PET-OMat-S (machine-learned potential) predicts that Au2BaP4 (space group I4/mmm) has an average volume per atom of 22 A^3/atom. In the lab, Au2BaP4 (Fddd) shows a volume of 22.54 Å³/atom (293 K, diffraction).
r2SCAN gives SSe2Sn2Zn (space group P3m1) a D_calc of 4.304 g/cm3, an average nearest-neighbor distance ⟨dNN⟩ of 2.577 Å, a unit-cell edge length a of 3.900 Å, a c of 28.86 Å and an average distance from the Sn site to its 4 nearest neighbors of 3.009 Å.